First-principles data

Q: What does DFT-r2SCAN give for Nd3InSe6 (P21212, orthorhombic)?
A: The atomic volume is 26.4 Å3/atom.

Task: estimate the DFT-r2SCAN result for NbNi3 (P21/m, monoclinic).
Answer: mass per unit volume 9.27 g/cm^3, energy above the convex hull of competing phases -75 meV per atom, cohesion energy 5.38 eV per atom and Fermi-level density of states 0.51 per eV per atom

Q: What does r²SCAN+D4 give for La2O2(CO3) (C2/c)?
A: The formation energy per atom is -3.09 eV per atom.

Q: What does DFT-r2SCAN give for Hf2Ta4Rh7GeSb5Te (P1)?
A: The magnetic moment is 0.00 μB/atom.

Q: What does TASK give for InAl2N3 (Cmc21, orthorhombic)?
A: The calculated TASK band gap indirectness (E_dir − Eg) is 0.00 eV.

Q: What does DFT-r2SCAN give for a (001) slab of CsCuS4 (P212121, orthorhombic)?
A: The valence band maximum below the vacuum level is 3.90 eV.

Task: estimate the DFT-r2SCAN result for the (010) surface of Si15BC16 (Cm).
Answer: surface energy σ 2.65 J m-2

Task: estimate the DFT-r2SCAN result for InP2O2N3 (Cm, monoclinic).
Answer: formation energy per atom -1.18 eV per atom

Q: What does HSE06+D3 give for HgInAlS4 (I-4)?
A: The formation energy per atom is -0.77 eV per atom.

Q: What does DFT-HSE06 give for Sr7ZnMn16F48 (P3, trigonal) (remark: the magnetic order is undecided)?
A: The maximum on-site magnetic moment is 4.39 μ_B, the volume magnetization μ0M is 0.75 T and the energy by which FM order is favored over the best competing order is -3 meV per magnetic atom.

Q: What does RPA, on RPBE's structures give for the (201) surface of NiGaGe (Cmce)?
A: The E_ads^RPA(CO) is -0.96 eV.

Task: estimate the DFT-HSE06 result for RbK3Cu4Se4 (P-3m1, trigonal).
Answer: calculated minimum direct energy gap 1.37 eV and calculated fundamental gap including spin–orbit effects 1.33 eV

Q: What does r²SCAN+rVV10 give for ZnGaIO6 (P42nm)?
A: The rigidity modulus is 86 GPa and the Young's modulus E is 225 GPa.

Q: What does DFT-r2SCAN give for Co3Rh8Ge4 (P4/mmm, tetragonal)?
A: The atomic volume is 13.6 Å3/atom.

Task: estimate the DFT-r2SCAN result for scheelite holmium orthovanadate.
Answer: atomic volume 11.6 Å3/atom
In the lab, HoVO4 (I41/amd) shows a volume of 13.30 Å³/atom (diffraction).

Task: estimate the DFT-r2SCAN result for Ce20BiO42 (P-3, trigonal).
Answer: formation energy per atom -3.58 eV per atom